Sb (Fm-3m): calculated and measured properties

### Lattice constant a
| source | value | notes |
|---|---|---|
| r2SCAN meta-GGA | 4.772 Å | calculated |
| DFT (PBE) | 4.787 Å | calculated |
| experiment | 4.61 Å | diffraction |

### Volume
| source | value | notes |
|---|---|---|
| PBEsol+D3 | 25.43 Å³/atom | calculated |
| PET-OMat-S (machine-learned potential) | 27.39 Å³/atom | calculated |
| PET-MAD-S 1.6 (machine-learned potential) | 27.11 Å³/atom | calculated |
| SevenNet-0 (machine-learned potential) | 27.55 Å³/atom | calculated |
| PBE+D3(BJ) | 25.95 Å³/atom | calculated |
| MACE-MPA-0 (machine-learned potential) | 27.13 Å³/atom | calculated |
| CHGNet 0.3.0 (machine-learned potential) | 27.47 Å³/atom | calculated |
| DFT (PBE) | 27.43 Å³/atom | calculated |
| DFT (PBEsol) | 26.04 Å³/atom | calculated |
| r2SCAN meta-GGA | 27.16 Å³/atom | calculated |
| DFT-LDA | 25.86 Å³/atom | calculated |
| PBEsol+SOC | 26.3 Å³/atom | calculated |
| LAK | 29.23 Å³/atom | calculated |
| MS2 | 25.84 Å³/atom | calculated |
| experiment | 24.49 Å³/atom | diffraction |